At the DFT-PBEsol level, tetragonal NbPd2Al intermetallic [No. 123] shows an average volume per atom of 14.8 Å³ per atom. According to DFT-PBEsol, Ba2Al7Sn [P-4m2] has an average volume per atom of 23.8 Å³ per atom. At the DFT-r2SCAN level, orthorhombic Sc2InAlN4 (scandium indium aluminum nitride) [No. 65] shows an average volume per atom of 11.0 Å³ per atom. At the PET-MAD-S 1.6+D3(BJ) (machine-learned potential) level, orthorhombic K2MgH3F [No. 71] shows an average volume per atom of 15.0 Å³ per atom. According to r2SCAN+rVV10, Pb2SeTe [P4/nmm] (+2.4% biaxial strain in the (001) plane) has an average volume per atom of 33.1 Å³ per atom. At the DFT-PBEsol level, tetragonal Sc2HfAlN (scandium hafnium aluminum nitride) [No. 123] shows an average volume per atom of 16.6 Å³ per atom. According to DFT-HSE06, rhombohedral AlNi intermetallic [No. 166] has an average volume per atom of 12.3 Å³ per atom. When AlNi (Pm-3m) is measured, the volume is 11.96 Å³/atom (diffraction). At the DFT-PBEsol level, weberite-type La3TaO7 [No. 63] shows an average volume per atom of 14.7 Å³ per atom.